Simulation summary

K2S (Fm-3m) by rVV10 -> calculated E$_{g}$^dir 2.25 eV
PbVO3Cl (Pnma) by optB86b-vdW -> lattice constant a 10.073 angstrom, b lattice parameter 5.274 angstrom, cell parameter along the c axis 7.150 angstrom; vs expt.: a = 10.03, b = 5.273, c = 7.173 Å (295 K, powder X-ray diffraction, on the paper's own axes)
chalcopyrite ZnGeP2 (I-42d) by r²SCAN0 -> polycrystalline shear modulus G 57.7 GPa, orientation-averaged Young's modulus 142 GPa, isotropic transverse contraction ratio 0.235, C11 143 GPa, C12 60.4 GPa, C13 64.0 GPa
LiMgVO4 (Cmcm) by r²SCANh -> electronic part of the relative permittivity (ε$_{el}$) 3.29
HgSO$_{4}$ (Pmn2$_{1}$) by BEEF-vdW, with its ensemble's spread -> E$_{form}$ -0.9 eV/atom; vs expt.: formation enthalpy -707.4 kJ/mol (powder, standard thermochemical table)
CsCl-type YMg by RPBE -> polycrystalline shear modulus G 21.2 GPa, orientation-averaged Young's modulus 54.0 GPa, isotropic transverse contraction ratio 0.275, C11 51.7 GPa, C12 34.2 GPa, C13 34.2 GPa; vs expt.: shear modulus 26.8 GPa (Voigt average from measured stiffnesses), C11 53.3 GPa, C12 36.4 GPa
bcc Mo by r²SCAN, at 300 K with vibrations -> V/N 16 Å^3/atom; vs expt.: volume 15.59 Å³/atom (diffraction)
K$_{4}$Si$_{23}$ clathrate by DFT (LDA) -> v$_{L}$ 7.83 km/s, shear wave velocity 4.66 km/s, T$_{Debye}$ 570 K; vs expt.: Debye temperature 577 K (type-I clathrate)
ytterbium chloride (YbCl$_{2}$) (Pbca) by PET-OMat (a learned potential that was trained on PBE), at its own relaxed structure and not DFT's -> E$_{form}$ -1.7 eV/atom; vs expt.: formation enthalpy -800 kJ/mol (298 K)
pyrite-type NiS$_{2}$ by r²SCAN+D3 -> C33 202 GPa, C44 70.9 GPa, C66 70.9 GPa
hcp Gd (P6$_{3}$/mmc) by DFT (PBE) -> lattice constant a 3.618 angstrom, cell parameter along the c axis 5.802 angstrom; vs expt.: a = 3.64, c = 5.78 Å (hcp, 298 K)
potassium copper sulfide (KCu$_{3}$S$_{2}$) (C2/m) by revPBE -> E$_{form}$ -0.4 eV/atom
tantalum aluminum carbide (Ta$_{4}$AlC$_{3}$) (P6$_{3}$/mmc) by vdW-DF-cx -> lattice constant a 3.080 angstrom, cell parameter along the c axis 24.583 angstrom; vs expt.: a = 3.1, c = 24.1 Å (α)
cubic Tl$_{2}$Cd$_{2}$(SO$_{4}$)$_{3}$ by HSEsol -> E$_{form}$ -1.5 eV/atom
LiNiPO4 (Pnma) by PBE+U -> maximum Gamma-point phonon wavenumber with the LO-TO correction 1127 cm-1
Ti$_{2}$CS MAX phase by hybrid DFT (HSE06) -> lattice constant a 3.176 angstrom, cell parameter along the c axis 11.176 angstrom; vs expt.: a = 3.21, c = 11.2 Å (hexagonal)
chalcostibite CuSbS2 (Pnma), on the r2SCAN+rVV10 structure by DFT (r2SCAN) -> electronic part of the relative permittivity (ε$_{el}$) 12.3
neodymium iron oxide (NdFeO$_{3}$) (Pnma) by rVV10 -> lattice constant a 5.716 angstrom, b lattice parameter 7.821 angstrom, cell parameter along the c axis 5.486 angstrom; vs expt.: a = 5.579 Å (polycrystal, 295 K, powder XRD, on the paper's own axes)
Sr3Cr2O8 (R-3m) by PBE+U (remark: of the electrons alone, at long wavelengths) -> index of refraction 2.22, birefringence δ 0.0973
B1 LiBr by r²SCAN+D3 -> C33 54.7 GPa, C44 22.6 GPa, C66 22.6 GPa; vs expt.: C44 18.85 GPa (NaCl type, single crystal, 300 K, adiabatic)
nantokite (CuCl) by r²SCAN-L -> V/N 19 Å^3/atom; vs expt.: volume 19.90 Å³/atom (diffraction)
CuCrO2 (R-3m) by MS2 -> V/N 11 Å^3/atom; vs expt.: volume 10.91 Å³/atom (diffraction)
NaCl-type YbSe by DFT (r2SCAN) -> E$_{form}$ -2.2 eV/atom; vs expt.: formation enthalpy -443.9 kJ/mol (298 K, mean of second and third law, EuSe thermal functions used, Knudsen weight loss)
Cs$_{5}$P$_{5}$Se$_{12}$ (P-4), based on the r²SCAN-rVV10 crystal structure by CAM-B3LYP -> calculated bandgap 4.8 eV; vs expt.: optical gap 2.17 eV (approximate absorption edge)